Calculated properties

compound & symmetry & system & measured & theory & remark & total magnetic moment per atom [μB per atom] \\
\hline
Hf$_2$TiIrO$_8$ & - & (010)-oriented slab, about 10 Å thick ({110} on the underlying tetragonal axes), with S for the outermost O & - & TM & - & 0.08 \\
FeBiSbF8 & Cm & - & - & DFT (PBEsol) & - & 0.36 \\
CuPdCo$_8$Ni & No. 8 & - & - & HSE03 & - & 1.51 \\
BaFeTeO$_6$(11$\bar{2}$0) surface & No. 149 & 7.6 Å film & - & hybrid DFT (HSE06) & - & 0.44 \\
TiCo$_4$Au & No. 216 & - & - & DFT (PBEsol) & - & 0.76 \\
TaMnPt$_2$(100) surface & No. 139 & 3.9 Å film & - & BEEF-vdW & - & 0.99 \\
CrAl$_2$ & - & (001)-oriented slab, about 12 Å thick, with Ga for the outermost Al & - & DFT (r2SCAN) & - & 1.06 \\
IrCoGe$_2$(110) surface & No. 225 & 6.3 Å film & - & DFT-LDA & - & 0.04 \\
CrPd3Au & C2/c & - & - & DFT (r2SCAN) & not the ground state & 0.76 \\
VCl$_3$ & No. 12 & 2D sheet, 2 layers & - & r2SCAN+D3(BJ) & - & 0.50 \\
Ru4FeIr4 & I4/mmm & (100) surface, 8.0 Å film & - & DFT (r2SCAN) & - & 0.44 \\
CrMoAs$_2$(110) surface & No. 26 & 14.5 Å film & - & DFT (PBEsol) & doubtful & 0.02 \\
WFePt$_2$(100) surface & No. 139 & 3.8 Å film & - & DFT (PBEsol) & - & 0.67 \\
Rb$_3$NiO$_2$(100) surface & No. 136 & 9.3 Å film & - & DFT (PBEsol) & - & 0.17 \\
CoPt$_2$Cu(11$\bar{2}$0) surface & No. 160 & 6.7 Å film & - & DFT (r2SCAN) & - & 0.64 \\
BaSrNiF6 & P3m1 & - & - & hybrid DFT (HSE06) & - & 0.22 \\
Fe$_6$CoPt$_2$Ni & No. 99 & - & - & DFT (r2SCAN) & - & 2.12 \\
CoRhF$_6$(11$\bar{2}$0) surface & No. 148 & 7.4 Å film & - & hybrid DFT (HSE06) & - & 0.50 \\
ThNpO$_2$Se$_2$ & No. 74 & - & - & DFT (r2SCAN) & - & 0.50 \\
rock-salt PuTe(110) surface & - & 6.5 Å film & - & PBEsol+SOC & - & 2.79 \\
Mn$_3$N$_2$ & No. 167 & - & - & DFT-LDA & - & 0.99 \\
Fe3Ge & Fm-3m & - & saturation moment per atom 1.323 μB (saturation magnetisation) & PBEsol+SOC & - & 1.41 \\
YMn3Al4O12 & Im-3 & - & - & vdW-DF-cx+U & not the ground state & 0.60 \\
Co$_4$NiIn$_5$(110) surface & No. 123 & 4.4 Å film & - & HSE12 & - & 0.76 \\